{"compound": "Zr2MnFe3", "space_group": "P63/mmc", "system": "(10-13) surface", "method": "r²SCAN", "surface energy γ [J/m2]": 2.2}
{"compound": "LiIO3", "space_group": "Pna21", "method": "r²SCAN", "cell volume per atom [Å3/atom]": 14, "lab value": "volume 14.56 Å³/atom (diffraction)"}
{"compound": "orthorhombic MnCoCuGe2", "space_group": "#51", "method": "GGA-PBEsol", "density [g/cm³]": 8.39, "energy above the convex hull of competing phases [meV atom⁻¹]": 4, "total DOS at the Fermi energy [per eV per atom]": 0.59}
{"compound": "NiCo2S4", "space_group": "C2/m", "method": "r²SCAN", "cell volume per atom [Å3/atom]": 15}
{"compound": "monoclinic Pd5P (11-1)", "space_group": "#12", "method": "r²SCAN", "work function [eV]": 4.5}
{"compound": "trigonal Fe2Al4O9", "space_group": "#165", "method": "HSE", "cell volume per atom [Å3/atom]": 9}
{"compound": "cubic HfNb2Mo", "space_group": "#216", "method": "r²SCAN", "compression modulus [GPa]": 172}
{"compound": "rhombohedral ordered Hf0.75Ti0.25N", "space_group": "#166", "method": "r²SCAN", "compression modulus [GPa]": 277}